Computed values

Ba2Ag2SeTeCl2 (P4mm) by HSE06 hybrid DFT -> volume 28.3 Å³/atom
ilmenite nickel titanium oxide, [1-100] axis strained uniaxially by +3% by PET-OMat-S (machine-learned potential) (remark: not the ground state) -> volume 10.5 Å³/atom [observed: unstrained NiTiO3 (R-3): volume = 10.11 Å³/atom (diffraction)]
α-PbO2-type germanium oxide (#60) by mBEEF -> volume 9.1 Å³/atom [observed: GeO2 (P42/mnm): volume = 9.22 Å³/atom (diffraction)]
NbMn$_4$Pb (#216) by r2SCAN meta-GGA -> volume 17.3 Å³/atom
BaSbAs (#38), at a pressure of 1.5 GPa by HSEsol -> volume 30.4 Å³/atom
W$_2$IrCu (#65) by DFT (PBEsol) -> volume 14.2 Å³/atom
Mg$_3$Sc$_4$Ir (#123) by r2SCAN meta-GGA -> volume 21.7 Å³/atom
ordered Mg$_{0.75}$Zn$_{0.25}$O (#25), at a pressure of 4 GPa by r2SCAN meta-GGA -> volume 10.8 Å³/atom
germanium diphosphide (GeP$_2$) (#205), at a pressure of 8 GPa by MACE-MPA-0 (machine-learned potential) -> volume 16.7 Å³/atom
TiCuZnAl (Pmmm) by r2SCAN meta-GGA -> volume 14.2 Å³/atom
Hf$_3$TiZr$_4$N$_2$ (#69) by PET-MAD-S 1.6 (machine-learned potential) -> volume 17.9 Å³/atom
InB$_3$P$_2$Sb$_2$ (#5) by revPBE0 -> volume 17.7 Å³/atom
K$_2$CaCl$_4$ (#12) by r2SCAN+D3(BJ) -> volume 27.7 Å³/atom
WNbS$_2$Se$_2$ (#187) by optB88-vdW -> volume 20.4 Å³/atom
dimagnesium tricarbide (Mg$_2$C$_3$) (#58), biaxially strained by -1.2% in the (001) plane by r2SCAN+rVV10 -> volume 12.2 Å³/atom
Sr2Ag2PAs (P-6m2), at 1 GPa by r2SCAN0 -> volume 23.6 Å³/atom